DFT results

Within PET-MAD-S 1.6+D3(BJ) (machine-learned potential), ordered In₀.₈Al₀.₂P (space group R3m, No. 160) is found to have a ΔHf of -0.4 eV atom⁻¹. Within DFT (PBE), HfSiO₄ (space group P4̄m2, No. 115) is found to have a mean atomic volume of 10 Å3/atom. Experimentally, HfSiO4 (I41/amd) has a volume of 10.73 Å³/atom (diffraction). Sr2HfPbO6 (space group P4/mmm) was studied in DFT (PBE), where its K0 equals 136 GPa. lanthanum lutetium aluminum oxide (La₂LuAlO₆) (space group P4/mmm, No. 123) was studied in DFT (PBEsol), where its ΔHf equals -3.3 eV atom⁻¹.